DFT results

Calculations on monoclinic W2Mo5 (C2/m, #12) (at a pressure of 5 GPa) with r2SCAN yield an average volume per atom of 16 Å^3/atom.
With PBE, we obtain for rhombohedral MgNi4S8 (R-3m, #166) an average volume per atom of 18 Å^3/atom.
Calculations on Ga4Te2SeS (P3m1) with PET-MAD-S 1.6+D3(BJ) (machine-learned potential) yield an average volume per atom of 26 Å^3/atom.
Calculations on rhombohedral Cd3Mg2S5 (R3m, #160) with PBE yield an average volume per atom of 25 Å^3/atom.
With PBEsol, we obtain for rocksalt BaTe an average volume per atom of 42 Å^3/atom. As measured, BaTe (Fm-3m) has a volume of 42.62 Å³/atom (diffraction).
With PBE, we obtain for CaCu2Si2 (I4/mmm) an average volume per atom of 17 Å^3/atom. Experiment gives it a volume of 16.32 Å³/atom (diffraction).
With LDA, we obtain for PdPtSe2 (R3m) an average volume per atom of 19 Å^3/atom.
Calculations on NaCl-type CdTe with LAK yield an average volume per atom of 30 Å^3/atom. Experimentally, CdTe (F-43m) has a volume of 34.01 Å³/atom (diffraction).
With PBE, we obtain for AuSn8Sb (C222) (+1.5% biaxial strain in the (100) plane) an average volume per atom of 29 Å^3/atom.
Calculations on orthorhombic La4BiSb (Fmm2, #42) with SevenNet-l3i5 (machine-learned potential) yield an average volume per atom of 34 Å^3/atom.
Calculations on tetragonal Hg5Se2Te3 (I-4m2, #119) with LDA yield an average volume per atom of 32 Å^3/atom.
Calculations on HgZn2SeTe2 (P3m1) (-3.6% biaxial strain in the (0001) plane) with PBEsol+D3(BJ) yield an average volume per atom of 27 Å^3/atom.
Calculations on rhombohedral Hf2TiNbN4 (R3m, #160) (-1% (0001) biaxial strain) with PET-OMAD-S (machine-learned potential) yield an average volume per atom of 11 Å^3/atom.
With PBE, we obtain for CsNaF2 (R-3m) (+0.5% biaxial strain in the (0001) plane) an average volume per atom of 20 Å^3/atom.
Calculations on SnMoO5 (Amm2) (at 15 GPa) with MACE-MPA-0 (machine-learned potential) yield an average volume per atom of 13 Å^3/atom.
With PBE+U, we obtain for orthorhombic CsGaMnO4 (Imm2, #44) an average volume per atom of 19 Å^3/atom.
With SevenNet-l3i5 (machine-learned potential), we obtain for Sr2HfZrO6 (Fm-3m) an average volume per atom of 14 Å^3/atom.
Calculations on triclinic GaSiGe2 (P1, #1) (ordering with P1 symmetry, 50% of pairs unlike) with MACE-MPA-0 (machine-learned potential) yield an average volume per atom of 18 Å^3/atom.
Calculations on trigonal HgZnAsI (P3m1, #156) with PBE+D3(BJ) yield an average volume per atom of 29 Å^3/atom.
With rigid-ion Morse (force field), we obtain for Zr3GeO8 (Immm) (-1% uniaxial strain along [010]) an average volume per atom of 12 Å^3/atom. In the lab, unstrained Zr3GeO8 (I-42m) shows a volume of 10.91 Å³/atom (diffraction).
Calculations on NaNbO3 (R3m) with PBE yield an average volume per atom of 13 Å^3/atom. As measured, NaNbO3 (Pbcm) has a volume of 11.92 Å³/atom (diffraction).
With PET-MAD-S 1.6 (machine-learned potential), we obtain for orthorhombic SiO2 (Pna2_1, #33) an average volume per atom of 15 Å^3/atom. As measured, SiO2 (P3121) has a volume of 12.58 Å³/atom (diffraction).
With PBE, we obtain for trigonal CdZnSe2 (P3m1, #156) (+1% (0001) biaxial strain) an average volume per atom of 27 Å^3/atom.
Calculations on rocksalt LiBr (Fm-3m, #225) (at a pressure of 1.5 GPa) with PW91 yield an average volume per atom of 20 Å^3/atom. When LiBr (Fm-3m) at ambient pressure is measured, the volume is 20.81 Å³/atom (diffraction).
Calculations on monoclinic HgZnS2 (P2, #3) with MACE-MPA-0 (machine-learned potential) yield an average volume per atom of 21 Å^3/atom.
With r2SCAN, we obtain for rhombohedral GaAl3As3Sb (R3m, #160) an average volume per atom of 24 Å^3/atom.
With PET-OMAD-S (machine-learned potential), we obtain for rhombohedral HfZr2Ti2N5 (R3m, #160) an average volume per atom of 11 Å^3/atom.
With SevenNet-l3i5 (machine-learned potential), we obtain for Ga6P2As3Sb (Cm) an average volume per atom of 24 Å^3/atom.
Calculations on tetragonal Zn3Sn (I4/mmm, #139) with PET-OMat-S (machine-learned potential) yield an average volume per atom of 19 Å^3/atom.
With PBEsol, we obtain for rocksalt ScN an average volume per atom of 11 Å^3/atom. When it is measured, the volume is 11.39 Å³/atom (diffraction).
Calculations on rhombohedral ScSbSTe2 (R3m, #160) with PBE+D3(BJ) yield an average volume per atom of 26 Å^3/atom.
With PBE, we obtain for C40 CrSi2 (uniaxial strain ε = +1.2% along [0001]) an average volume per atom of 12 Å^3/atom. When unstrained CrSi2 (P6422) is measured, the volume is 12.02 Å³/atom (diffraction).